Simulation summary

When a neutral indium vacancy defect (site 1 of 7) in AsIn7N6 (P1) (supercell size: 28 atoms) is calculated with r2SCAN meta-GGA, the density of states within about 0.4 eV of the Fermi energy is 0.096 states/eV per atom.
When AgAl2CuS2Te2 (P1) is calculated with r2SCAN meta-GGA, the heat of formation is -0.65 eV atom⁻¹.
When the (110) surface of Zr4CN3 (P4/mmm) (6.9 Å film) is calculated with rVV10 (remark: doubtful: it includes the strain energy of another functional's geometry), the surface formation energy is 1.67 J m⁻².
We ran r2SCAN+SOC on a (010)-oriented surface of ordered Hg0.5Zn0.5S (Pna2_1) (film thickness 4.0 Å) and found that its electron affinity is 3.76 eV.
When a (010)-oriented surface of lanthanum yttrium oxide LaYO4 (Cm) (film thickness 7.9 Å) is calculated with HSE06 hybrid DFT, the surface formation energy is 1.04 J m⁻².
When substitutional yttrium in Au (Im-3m) (1/32 substitution) is calculated with DFT-LDA, the density of states within about 0.4 eV of the Fermi energy is 0.280 states/eV per atom.
We ran HSEsol on the (100) surface of ScPd2Cu (I4/mmm) (10.1 Å film) and found that its calculated energy gap is 0.00 eV.
Measurements on undoped CdIn2Se4 (P-42m) find a band gap of 1.55 eV (photocurrent spectral response in a photoelectrochemical cell). We ran HSE06 hybrid DFT on a substitutional lead impurity at the indium site (site 2 of 2) in cadmium indium selenide CdIn2Se4 (Fmm2) (1/8 substitution) and found that its calculated width of the largest electronic gap close to EF is 0.619 eV and its calculated E_LUMO − E_HOMO is 0.000 eV.
We ran DFT-LDA on a (010)-oriented surface of CaAuZn2 intermetallic (Cmcm) (film thickness 9.9 Å) (remark: doubtful) and found that its density of states within about 0.2 eV of the Fermi energy is 0.580 states/eV per atom.
When a neutral calcium vacancy defect in Ca2Rh intermetallic (I4/mcm) (24-atom supercell, Ca-rich conditions) is calculated with r2SCAN meta-GGA, the E_f is 2.01 eV.
We ran PET-OMat-S (machine-learned potential) on a substitutional tin impurity at the indium site (site 1 of 4) in Al3As6In4P (R3m) (1/12 substitution) and found that its substitution energy E_sub is 0.57 eV.
When AgInSn intermetallic (R3m) is calculated with optB88-vdW, the density of states within about 0.2 eV of the Fermi energy is 0.444 states/eV per atom and the average electron speed at the Fermi level is 9.675 10⁵ m/s.
When a (010)-oriented surface of Ta4Pd intermetallic (Fmmm) (film thickness 9.0 Å) is calculated with OFR2, the density of states within about 0.2 eV of the Fermi energy is 1.009 states/eV per atom.
We ran HSE06 hybrid DFT on FeHf2Se2TiZr3 (Cm) (remark: doubtful: it includes the strain energy of another functional's geometry) and found that its heat of formation is -0.52 eV atom⁻¹.
When Mg2O4Si (forsterite, Pnma) is measured, the band gap is 8.8 eV. When β-Mg2O4Si is calculated with DD-r2SCANH, the calculated width of the largest electronic gap close to EF is 8.754 eV and the calculated E_LUMO − E_HOMO is 8.754 eV.
When a substitutional hafnium impurity at the zirconium site (site 2 of 2) in zirconium molybdenum nitride ZrMoN2 (R-3) (1/12 substitution) is calculated with TM (remark: doubtful: it includes the strain energy of another functional's geometry), the substitution energy E_sub is -0.18 eV.
When a neutral oxygen vacancy defect (1-fold site) in potassium indium tungsten oxide KInW2O8 (P-3m1) (supercell size: 36 atoms) is calculated with r2SCAN meta-GGA, the average outward displacement of the defect's nearest neighbors is 0.319 Å and the maximum change in position of a host atom is 0.319 Å.
We ran GGA-PBEsol on Mn substituting for Al in AlB2 (P6/mmm) (1 in 24) and found that its density of states within about 0.4 eV of the Fermi energy is 0.140 states/eV per atom, its spin polarization near the Fermi level is 4.37 %, its total spin moment per cell is 2.059 μ_B and its largest on-site spin moment is 1.857 μ_B.
We ran r2SCAN meta-GGA on a neutral antimony vacancy defect in PSb2Sc6 (P-62m) (supercell size: 27 atoms) and found that its average outward displacement of the defect's nearest neighbors is 0.012 Å and its maximum change in position of a host atom is 0.113 Å.
We ran r2SCAN meta-GGA on Ge substituting for Ga in AgZn2GaSe4 (Pm) (1 in 4) and found that its a-axis length is 6.711 Å, its b-axis length is 4.037 Å, its unit-cell edge length c is 7.150 Å, its ⟨dNN⟩ (dopant site, 4-fold coordination) is 2.575 Å and its lattice volume change on a per-atom basis is 0.970 %.
When neutral boron at an interstitial site in ytterbium nickel germanide YbNi2Ge2 (I4/mmm) (supercell size: 25 atoms) is calculated with r2SCAN meta-GGA, the maximum change in position of a host atom is 0.414 Å.
When a (0001)-oriented surface of MnFe2Ni2 intermetallic (R-3m) (film thickness 8.0 Å) is calculated with DFT-LDA (remark: doubtful: it includes the strain energy of another functional's geometry), the surface formation energy is 2.76 J m⁻².
When Hf5TaFe4 (P4/mmm) is calculated with r2SCAN meta-GGA, the volume per atom is 16.2 Å^3/atom.
We ran GGA-PBEsol on the actinium copper oxide Ac2Cu2O5 (C2/m) (remark: without LO-TO splitting) and found that its highest phonon wavenumber at q = 0 (without LO–TO splitting) is 626 cm⁻¹.